Compound  Symmetry  System  measured  Method  Result
CoNiSi  Pnma  at 10 GPa  -  MACE-MPA-0 (machine-learned potential)  volume per atom 10.2 Å³/atom
cesium hexafluorouranate(V) (CsUF6)  R-3  -  volume 19.58 Å³/atom (diffraction)  HSE06  volume per atom 21.3 Å³/atom
PdO2F5  P1  -  -  r2SCAN+D3(BJ)  density of electronic states g(E) within roughly 0.2 eV on either side of the Fermi level 0.674 states/eV per atom
TaVW6  Cmmm  -  -  HSE06  calculated E_gap 0.00 eV
Ti3Au  P4/mmm  on the lattice of Zr3Au  -  r2SCAN  density of electronic states g(E) within roughly 0.2 eV on either side of the Fermi level 1.280 states/eV per atom; average electron speed at the Fermi level 1.726 10⁵ m/s
SnClI  Pnma  -  -  HSE06@PBE  calculated E_gap 3.12 eV
MoMn2Ga  Fm-3m  -  -  MACE-MPA-0 (machine-learned potential)  volume per atom 13.2 Å³/atom
SrRuCoO6  P-31m  -  -  PBEsol  lattice parameter along the a axis 5.066 Å; unit-cell parameter c 10.40 Å; mass density 4.938 g cm⁻³; avg. NN distance rNN 1.942 Å